- GaN2Y in P3m1: PBEsol calculated smallest valence-to-conduction band gap at the same k-point 1.113 eV
- BaSb2O6 (barium antimonate) in P-31m: PBE0@PBE calculated smallest valence-to-conduction band gap at the same k-point 5.510 eV
- MgGeN2 in P3m1, +1% biaxial strain in the (0001) plane: GW (G₀W₀@PBE) calculated smallest valence-to-conduction band gap at the same k-point 0.845 eV; vs measured: MgGeN2 (Pna21): band gap = 4.28 eV (film, optical transmittance)
- ordered Ba0.5Sr0.5Hf0.5Zr0.5O3 in F-43m, biaxial ε_∥ = +2%, (001) plane: PBEsol calculated smallest valence-to-conduction band gap at the same k-point 3.252 eV
- ordered PbHf0.5Ti0.5O3 in Pmm2: r2SCANh calculated smallest valence-to-conduction band gap at the same k-point 3.495 eV
- Cd2SeTe in P3m1, -2% uniaxial strain along [1-100]: HSE06 calculated smallest valence-to-conduction band gap at the same k-point 0.717 eV
- stannite Cu2GeHgS4, biaxial ε_∥ = +2%, (001) plane: r2SCAN (remark: doubtful: the gap is so narrow that the bands may be crossed or inverted) calculated smallest valence-to-conduction band gap at the same k-point 0.142 eV; vs measured: unstrained Cu2GeHgS4 (high-temperature orthorhombic, Pmn21): band gap = 1.6 eV
- rutile SnO2 in P42/mnm, +1.5% biaxial strain in the (001) plane, other dimensions held: HSE06@PBE calculated smallest valence-to-conduction band gap at the same k-point 2.068 eV; vs measured: unstrained SnO2 (P42/mnm): band gap = 3.3 eV (powder, diffuse-reflectance absorption edge)
- Au2BiGaO4 in P-3m1: GW (G₀W₀@PBE) calculated smallest valence-to-conduction band gap at the same k-point 1.759 eV
- ilmenite-type magnesium metasilicate: PBE0@PBE calculated smallest valence-to-conduction band gap at the same k-point 8.701 eV; vs measured: MgSiO3 (enstatite, Pbca): band gap = 8.8 eV (300 K, normal-incidence specular reflectance)
- Al3As2P in Imm2, in the Ga3PAs2 lattice: B3LYP calculated smallest valence-to-conduction band gap at the same k-point 2.941 eV
- O8Si2Sr2Zr in P4bm: PBE calculated smallest valence-to-conduction band gap at the same k-point 4.009 eV
- AlAsBSb in R3m: WC calculated smallest valence-to-conduction band gap at the same k-point 1.131 eV
- GaAlSb2 in P3m1: GW (G₀W₀@PBE) calculated smallest valence-to-conduction band gap at the same k-point 0.786 eV
- KO6ScTi2 in P4/mmm: r2SCAN calculated smallest valence-to-conduction band gap at the same k-point 2.275 eV
- B3 zinc(II) oxide, shear strain of +3.6% between the [001] and [110] directions: PBE+D4+U calculated smallest valence-to-conduction band gap at the same k-point 1.336 eV; vs measured: unstrained ZnO (zinc blende, F-43m): band gap = 3.27 eV
- C2SbTa in R3m, in the SbVC2 lattice: HSE03 calculated smallest valence-to-conduction band gap at the same k-point 1.234 eV
- CsAuCuCl3 in Ama2, -0.8% uniaxial strain along [100]: PBE calculated smallest valence-to-conduction band gap at the same k-point 1.132 eV
- ordered AlP0.5As0.5 in R3m, in the Ga2PAs lattice: r2SCAN calculated smallest valence-to-conduction band gap at the same k-point 2.566 eV
- GeO12Si4Sn in C2: vdW-DF-cx calculated smallest valence-to-conduction band gap at the same k-point 3.540 eV
- ordered Sc0.5Al0.5N in P-3m1: LDA (remark: doubtful: the gap is so narrow that the bands may be crossed or inverted) calculated smallest valence-to-conduction band gap at the same k-point 1.225 eV
- BaCaMg4As4 in P2/m: PBE calculated smallest valence-to-conduction band gap at the same k-point 1.163 eV
- LiYPCl in R3m, +2.25% biaxial strain in the (0001) plane: GW (G₀W₀@PBE) calculated smallest valence-to-conduction band gap at the same k-point 3.402 eV
- InKP2S7 in C2: PBEsol calculated smallest valence-to-conduction band gap at the same k-point 2.081 eV
- AlAs2In2Sb in Imm2: HSE06 calculated smallest valence-to-conduction band gap at the same k-point 0.686 eV
- ordered W0.5Mo0.5S2, two-dimensional structure: HSE06 calculated smallest valence-to-conduction band gap at the same k-point 2.237 eV
- ordered Hf0.25Zr0.75S2 in P-42m, under 1.5 GPa: HSE06@PBE calculated smallest valence-to-conduction band gap at the same k-point 2.077 eV
- LaBiAl2O6 in P42/mcm, -1% biaxial strain in the (001) plane: r2SCAN calculated smallest valence-to-conduction band gap at the same k-point 3.478 eV
- As3Ga5InP3 in Pm, uniaxially strained by -3% along [100]: HSE06@PBE calculated smallest valence-to-conduction band gap at the same k-point 1.556 eV
- MgTe in Fm-3m: GW (G₀W₀@PBE) calculated smallest valence-to-conduction band gap at the same k-point 3.042 eV; vs measured: MgTe (zincblende, F-43m): band gap = 3.4 eV (direct, low temperature)
- ordered ZrS0.5Se1.5, two-dimensional structure, in the Sn2SSe3 lattice: HSE06 calculated smallest valence-to-conduction band gap at the same k-point 1.337 eV
- ordered ScGa0.5Al0.5O3 in P-6m2: PBE calculated smallest valence-to-conduction band gap at the same k-point 3.443 eV